When the (010) surface of PdAg2ZnAl4 in Amm2, No. 38 (d_slab = 5.9 Å) is calculated with PBE, the vacuum work function is 4.28 eV.
When La3Sn7 in Cmmm, No. 65 is calculated with PW91, the near-Fermi-level density of states (DOS, window half-width ≈ 0.2 eV) is 0.495 states/eV per atom.
We ran PBE on ordered Mg0.5Zn0.5GeO3 in Cm, No. 8 and found that its volume per atom is 11.6 A^3/atom.
When alpha-PbO2-type GeO2 is calculated with rSCAN (remark: doubtful: it includes the strain energy of another functional's geometry), the E_f is -1.81 eV per atom. Experimentally, GeO2 (phase not stated) has a formation enthalpy of -580 kJ/mol (298 K).
We ran TPSS on YSc2N3 in P-3m1, No. 164 and found that its near-Fermi-level density of states (DOS, window half-width ≈ 0.4 eV) is 0.036 states/eV per atom.
We ran PBEsol on the (110) surface of zinc-blende Sn0.5Ge0.5 (H-terminated 8.8 Å slab) and found that its electron affinity (EA) is 3.94 eV.
We ran HSE06@PBE on the (110) surface of zinc-blende SiGe in F-43m (7.9 Å film, hydrogen-capped) and found that its ionization potential (IP) is 4.93 eV.
We ran PBE on the (0001) surface of Li3Bi in P63/mmc, No. 194 (d_slab = 8.5 Å) and found that its mean nearest-neighbour distance is 2.728 Å, its film thickness (nucleus to nucleus) is 6.652 Å and its minimum distance between any two atoms is 2.670 Å.
When the (110) surface of CsRbPtCl6 in F-43m (3.7 Å film) is calculated with PET-OMat-S (machine-learned potential), the surface formation energy is 0.10 J m⁻².
We ran rev-vdW-DF2 on alpha-SnO and found that its volume per atom is 17.9 A^3/atom. In experiments on SnO (P4/nmm), the volume is 18.13 Å³/atom (296 K, diffraction).
When a neutral Si vacancy (site 1 of 5) in CSi5 in P3m1 (24-atom cell, Si-rich) is calculated with PBEsol, the ΔEf is 1.89 eV.
When a neutral O interstitial in BAl3P2As2 in P3m1, No. 156 (32-atom supercell) is calculated with PBEsol, the calculated width of the largest electronic gap close to EF is 0.451 eV and the calculated electronic gap between occupied and empty levels is 0.451 eV.
We ran LDA on a freestanding sheet of Pt3Se4Te2 in P3m1, No. 156 (2L) (remark: doubtful) and found that its vacuum work function is 5.04 eV.
We ran PBE on Nb substituting for V in V2CoNiSi2 in P-4m2 (1 in 8) and found that its ΔE_sub is -0.08 eV.
When a neutral As-on-Ga antisite (site 2 of 2) in ordered Ga0.4Al0.6As in Cm, No. 8 (30-atom cell, chemical potentials of the pure elements) is calculated with LDA (remark: doubtful: it includes the strain energy of another functional's geometry), the ΔEf is 2.02 eV.
When the (11-20) surface of InGaAlP3 in P3m1, No. 156 (d_slab = 5.9 Å) is calculated with MS2, the electron affinity (EA) is 4.93 eV.
We ran HSE06@PBE on Bi2Sb2STe5 in P1 and found that its calculated width of the largest electronic gap close to EF is 0.381 eV and its calculated electronic gap between occupied and empty levels is 0.381 eV.
We ran HSE06@PBE on a neutral Se vacancy (site 2 of 4) in MoSSe in P3m1 (36-atom cell) and found that its calculated width of the largest electronic gap close to EF is 0.806 eV and its calculated electronic gap between occupied and empty levels is 0.806 eV. In experiments on MoSSe (P3m1), the band gap is 1.96 eV (film, 1 layer, 13 K, scanning tunnelling spectroscopy).
We ran r2SCAN on the (010) surface of Li3Al2GaO6 in C2/m, No. 12 (d_slab = 12.8 Å) and found that its mean nearest-neighbour distance is 1.908 Å, its film thickness (nucleus to nucleus) is 11.43 Å and its minimum distance between any two atoms is 1.757 Å.
We ran PBE+D3 on CsRb2Sn3I9 in P-3m1 (remark: doubtful: it includes the strain energy of another functional's geometry) and found that its E_f is -1.20 eV per atom.
We ran PBE on the (010) surface of MgHf2O5 in Cmcm, No. 63 (d_slab = 10.4 Å) and found that its mean nearest-neighbour distance is 1.985 Å, its film thickness (nucleus to nucleus) is 9.653 Å and its minimum distance between any two atoms is 1.878 Å.
We ran LDA on ordered CdAl2Se3.5S0.5 in R3m, No. 160 and found that its volume per atom is 21.7 A^3/atom.
When SnGe3Si8 in P3m1 is calculated with HSE06, the calculated width of the largest electronic gap close to EF is 0.711 eV and the calculated electronic gap between occupied and empty levels is 0.711 eV.
We ran LDA on a neutral H vacancy defect in inverse perovskite LiSrH3 in Pm-3m, No. 221 (40-atom cell, chemical potentials of the pure elements) and found that its ΔEf is 1.73 eV.
We ran WC on the (100) surface of TiRuO4 in Cmmm (9.7 Å film) and found that its calculated energy gap is 0.00 eV.
We ran rVV10 on GeBi2Te4 in R-3m, No. 166 and found that its directional harmonic mean hole mass ⟨1/mh*⟩⁻¹ is 0.103 mₑ.
When Pb substituting for In (site 2 of 4) in ordered In0.5Ga0.375Al0.125N in P3m1, No. 156 (1 of 12 replaced) is calculated with MACE-MPA-0 (machine-learned potential), the ΔE_sub is 1.87 eV.
We ran PBE on the (100) surface of Pb4SnSe5 in I4/mmm (4.3 Å film) and found that its ionization potential (IP) is 4.55 eV.
When AlB3N4 in Amm2, No. 38 is calculated with PBEsol, the static εr is 8.5.
When TiSn2S4Se2 in C2/m is calculated with PBE+D3(BJ), the E_f is -0.68 eV per atom.
We ran HSE06@PBE on a freestanding sheet of Mg4H2O5 in P-3m1, No. 164 (2L) and found that its electron affinity (EA) is 0.81 eV.
We ran SCAN on In6Al5GaP10As2 in P1, No. 1 and found that its me* is 0.13 mₑ.